Calculated properties

Cs2PaF7 (space group C2/c); HSE06 hybrid DFT; clamped-ion dielectric permittivity ε(∞) 2.40; refractive index 1.55; birefringence magnitude 0.007; optical reflectivity at photon energies below Eg 0.046; electronic contribution to the polarizability 14.0 Å³ per formula unit
GaAl3O6 (space group R-3); r2SCAN meta-GGA; clamped-ion dielectric permittivity ε(∞) 3.28; ionic part of the relative permittivity 7.64; refractive index 1.81; birefringence magnitude 0.013; optical reflectivity at photon energies below Eg 0.083; electronic contribution to the polarizability 9.04 Å³ per formula unit
GaTiSbO6 (space group P42nm); r2SCAN meta-GGA; clamped-ion dielectric permittivity ε(∞) 4.92; ionic part of the relative permittivity 18.1; refractive index 2.22; birefringence magnitude 0.148; optical reflectivity at photon energies below Eg 0.143; electronic contribution to the polarizability 13.0 Å³ per formula unit
sodium carbodiimide (space group C2/m); HSE06 hybrid DFT; clamped-ion dielectric permittivity ε(∞) 2.61; refractive index 1.62; birefringence magnitude 0.320; optical reflectivity at photon energies below Eg 0.056; electronic contribution to the polarizability 5.33 Å³ per formula unit
Mg3Cr2Si3O12 garnet; r2SCAN+U and HSE06; clamped-ion dielectric permittivity ε(∞) 3.32; ionic part of the relative permittivity 10.3; refractive index 1.82; birefringence magnitude 0.000; optical reflectivity at photon energies below Eg 0.085; electronic contribution to the polarizability 20.4 Å³ per formula unit
Co2GeO3 (space group P-1); HSE06 hybrid DFT; clamped-ion dielectric permittivity ε(∞) 5.04; refractive index 2.24; birefringence magnitude 0.274; optical reflectivity at photon energies below Eg 0.147; electronic contribution to the polarizability 10.3 Å³ per formula unit
LiCe2HO3 (space group Immm); r2SCAN+U and HSE06; clamped-ion dielectric permittivity ε(∞) 5.26; ionic part of the relative permittivity 29.1; refractive index 2.29; birefringence magnitude 0.211; optical reflectivity at photon energies below Eg 0.154; electronic contribution to the polarizability 11.8 Å³ per formula unit
Mg2CdS3 (space group Fdd2); HSE06 hybrid DFT; clamped-ion dielectric permittivity ε(∞) 4.16; refractive index 2.04; birefringence magnitude 0.002; optical reflectivity at photon energies below Eg 0.117; electronic contribution to the polarizability 17.3 Å³ per formula unit
Ca6Co3ScO12 (space group C2); HSE06 hybrid DFT; clamped-ion dielectric permittivity ε(∞) 4.37; refractive index 2.09; birefringence magnitude 0.268; optical reflectivity at photon energies below Eg 0.124; electronic contribution to the polarizability 31.5 Å³ per formula unit
CuAlCr4S8 (space group F-43m); HSE06 hybrid DFT; clamped-ion dielectric permittivity ε(∞) 7.85; refractive index 2.80; birefringence magnitude 0.000; optical reflectivity at photon energies below Eg 0.225; electronic contribution to the polarizability 40.7 Å³ per formula unit
chalcopyrite NaPN2; HSE06 hybrid DFT; clamped-ion dielectric permittivity ε(∞) 3.69; refractive index 1.92; birefringence magnitude 0.017; optical reflectivity at photon energies below Eg 0.100; electronic contribution to the polarizability 4.85 Å³ per formula unit
Cu2GaBSe4 (space group I-4); r2SCAN meta-GGA; clamped-ion dielectric permittivity ε(∞) 9.01; ionic part of the relative permittivity 1.92; refractive index 3.00; birefringence magnitude 0.013; optical reflectivity at photon energies below Eg 0.250; electronic contribution to the polarizability 26.8 Å³ per formula unit
InNb2F11 (space group Ibam); r2SCAN meta-GGA (remark: has imaginary modes); clamped-ion dielectric permittivity ε(∞) 2.53; refractive index 1.59; birefringence magnitude 0.059; optical reflectivity at photon energies below Eg 0.052; electronic contribution to the polarizability 20.4 Å³ per formula unit; frequency of the highest polar LO mode 709 cm⁻¹
Ag3IrF7 (space group Cm); HSE06 hybrid DFT; clamped-ion dielectric permittivity ε(∞) 3.10; refractive index 1.76; birefringence magnitude 0.090; optical reflectivity at photon energies below Eg 0.076; electronic contribution to the polarizability 15.7 Å³ per formula unit
CdIn4P4Se (space group R3m); r2SCAN and r2SCAN+rVV10; clamped-ion dielectric permittivity ε(∞) 9.11; ionic part of the relative permittivity 3.04; refractive index 3.02; birefringence magnitude 0.001; optical reflectivity at photon energies below Eg 0.252; electronic contribution to the polarizability 45.3 Å³ per formula unit
Rb2UO4 (space group I4/mmm); r2SCAN meta-GGA; clamped-ion dielectric permittivity ε(∞) 3.62; ionic part of the relative permittivity 7.63; refractive index 1.90; birefringence magnitude 0.235; optical reflectivity at photon energies below Eg 0.097; electronic contribution to the polarizability 14.8 Å³ per formula unit
IrP2O7 (space group P-1); r2SCAN and HSE06; clamped-ion dielectric permittivity ε(∞) 3.57; ionic part of the relative permittivity 3.25; refractive index 1.89; birefringence magnitude 0.207; optical reflectivity at photon energies below Eg 0.095; electronic contribution to the polarizability 13.9 Å³ per formula unit
Ba2Ti4O9F2 (space group C2/m); HSE06 hybrid DFT; clamped-ion dielectric permittivity ε(∞) 4.35; refractive index 2.09; birefringence magnitude 0.095; optical reflectivity at photon energies below Eg 0.124; electronic contribution to the polarizability 27.3 Å³ per formula unit
RbSbB2O6 (space group Pmn21); HSE06 hybrid DFT; clamped-ion dielectric permittivity ε(∞) 2.70; refractive index 1.64; birefringence magnitude 0.064; optical reflectivity at photon energies below Eg 0.059; electronic contribution to the polarizability 11.5 Å³ per formula unit
La2SiO4(CN2) (space group P-1); HSE06 hybrid DFT; clamped-ion dielectric permittivity ε(∞) 3.59; refractive index 1.89; birefringence magnitude 0.250; optical reflectivity at photon energies below Eg 0.095; electronic contribution to the polarizability 15.6 Å³ per formula unit
RbNiCl3 (space group P63/mmc); HSE06 hybrid DFT; clamped-ion dielectric permittivity ε(∞) 2.90; refractive index 1.70; birefringence magnitude 0.090; optical reflectivity at photon energies below Eg 0.067; electronic contribution to the polarizability 11.6 Å³ per formula unit [experiment: refractive index = 1.693 (at 589 nm, in the basal plane, grain immersion in white light)]
Mg2HgSe3 (space group Cc); r2SCAN and r2SCAN+rVV10; clamped-ion dielectric permittivity ε(∞) 5.60; ionic part of the relative permittivity 4.40; refractive index 2.37; birefringence magnitude 0.040; optical reflectivity at photon energies below Eg 0.165; electronic contribution to the polarizability 23.4 Å³ per formula unit
Nb3Sb(PO4)6 (space group R3); r2SCAN meta-GGA; clamped-ion dielectric permittivity ε(∞) 3.53; ionic part of the relative permittivity 10.0; refractive index 1.88; birefringence magnitude 0.042; optical reflectivity at photon energies below Eg 0.093; electronic contribution to the polarizability 53.9 Å³ per formula unit
La2AgCuO2S2 (space group P-4m2); HSE06 hybrid DFT; clamped-ion dielectric permittivity ε(∞) 5.89; refractive index 2.43; birefringence magnitude 0.117; optical reflectivity at photon energies below Eg 0.173; electronic contribution to the polarizability 21.2 Å³ per formula unit
Sr6Y2Al4O15 (space group C2); r2SCAN meta-GGA; clamped-ion dielectric permittivity ε(∞) 3.27; ionic part of the relative permittivity 13.4; refractive index 1.81; birefringence magnitude 0.019; optical reflectivity at photon energies below Eg 0.083; electronic contribution to the polarizability 39.9 Å³ per formula unit
SrZrSi3O9 (space group P-6c2); r2SCAN meta-GGA; clamped-ion dielectric permittivity ε(∞) 2.83; ionic part of the relative permittivity 5.73; refractive index 1.68; birefringence magnitude 0.022; optical reflectivity at photon energies below Eg 0.065; electronic contribution to the polarizability 17.3 Å³ per formula unit
GdBiO4 (space group C2/c); r2SCAN and PBEsol; clamped-ion dielectric permittivity ε(∞) 6.46; ionic part of the relative permittivity 13.1; refractive index 2.54; birefringence magnitude 0.190; optical reflectivity at photon energies below Eg 0.189; electronic contribution to the polarizability 12.6 Å³ per formula unit
AgCuAl2O4 (space group P-6m2); r2SCAN meta-GGA; clamped-ion dielectric permittivity ε(∞) 5.30; ionic part of the relative permittivity 4.29; refractive index 2.30; birefringence magnitude 0.216; optical reflectivity at photon energies below Eg 0.155; electronic contribution to the polarizability 11.8 Å³ per formula unit
SrGe2O5 (space group Cmce); r2SCAN meta-GGA; clamped-ion dielectric permittivity ε(∞) 3.62; ionic part of the relative permittivity 12.1; refractive index 1.90; birefringence magnitude 0.076; optical reflectivity at photon energies below Eg 0.097; electronic contribution to the polarizability 10.2 Å³ per formula unit
Bi2InNbO7 (space group Imma); r2SCAN meta-GGA (remark: has imaginary modes); clamped-ion dielectric permittivity ε(∞) 6.36; refractive index 2.52; birefringence magnitude 0.094; optical reflectivity at photon energies below Eg 0.187; electronic contribution to the polarizability 23.2 Å³ per formula unit; frequency of the highest polar LO mode 706 cm⁻¹
C2H5N3NaO4PS (space group P-1); r2SCAN and r2SCAN+rVV10; clamped-ion dielectric permittivity ε(∞) 2.68; ionic part of the relative permittivity 2.10; refractive index 1.64; birefringence magnitude 0.237; optical reflectivity at photon energies below Eg 0.059; electronic contribution to the polarizability 16.2 Å³ per formula unit
barium oxide chloride (space group P63mc); HSE06 hybrid DFT; clamped-ion dielectric permittivity ε(∞) 2.94; refractive index 1.71; birefringence magnitude 0.003; optical reflectivity at photon energies below Eg 0.069; electronic contribution to the polarizability 30.2 Å³ per formula unit